DFT results

MgLa4Al (space group P4/mmm) was studied in PBEsol (remark: doubtful), where its density of states within about 0.2 eV of the Fermi level equals 1.261 states/eV per atom.
Ga2BP3 (space group #156) was studied in LDA, where its hole mass (harmonic mean over directions) equals 0.242 m_e, its shear modulus (Hill average) equals 68.40 GPa, its Young's modulus (Hill average) equals 168.9 GPa, its elastic constant C11 equals 193.3 GPa and its elastic constant C12 equals 57.25 GPa.
CaPtSn (space group #129) was studied in r2SCAN (remark: without LO-TO splitting), where its highest zone-center phonon equals 199 cm-1.
Rb2SrOsO6 (space group Fm-3m) was studied in PBEsol, where its Poisson's ratio (Hill average) equals 0.283, its longitudinal speed of sound in a polycrystal equals 4.846 km/s, its transverse speed of sound in a polycrystal equals 2.665 km/s and its elastic Debye temperature equals 350.9 K.
Within TASK, Mg5SeTe4 (space group #119) is found to have a hole mass (harmonic mean over directions) of 0.642 m_e.
Within LDA, SnSiO4 (space group Pnc2) is found to have a volume of 9.7 Å³/atom.
Within rev-vdW-DF2, NaSnN (space group #186) is found to have a lowest optical phonon at the zone centre (negative if imaginary) of 36.87 cm⁻¹.
half-Heusler LuPdBi was studied in LDA, where its calculated band gap equals 0.00 eV.
Within PBEsol, Pb6SeSTe4 (space group #12) is found to have a bulk modulus of 48 GPa.
Within PBEsol, RbAlPH (space group #186) (-1.5% biaxial strain in the (0001) plane) is found to have a lowest optical phonon at the zone centre (negative if imaginary) of 63.01 cm⁻¹.
Within r²SCAN+D4, NaLiCdO2 (space group #156) (+3% biaxial strain in the (11-20) plane, other dimensions held) is found to have an energy relative to the unstrained cell of 10.54 meV/atom and a mean in-plane stress, positive in tension of 4.292 GPa.
Within r2SCAN, Hf2Ti2O (space group #123) is found to have a volume of 16.1 Å³/atom.
Within r2SCAN, cadmium sulphide (CdS) (space group #59) is found to have a lowest optical phonon at the zone centre (negative if imaginary) of 29.88 cm⁻¹, a mean lattice thermal conductivity at 300 K of 3.090 W/(m K) and a mean lattice thermal conductivity at 300 K with a single isotope of each element of 3.127 W/(m K). As measured, CdS (P63mc) has a thermal conductivity of 20 W/(m K) (300 K, approximate).
Within LDA, Co2AlGe2 (space group #164) is found to have a formation energy of -0.33 eV/atom.
spinel MgV2O4 (-1.6% uniaxial strain along [001]) was studied in SevenNet-0 (machine-learned potential) (remark: not the ground state), where its volume equals 11.2 Å³/atom. Measurements on unstrained MgV2O4 (Fd-3m) find a volume of 10.66 Å³/atom (diffraction).
LuPt3B (space group #99) was studied in PBEsol, where its lowest optical phonon at the zone centre (negative if imaginary) equals 65.33 cm⁻¹.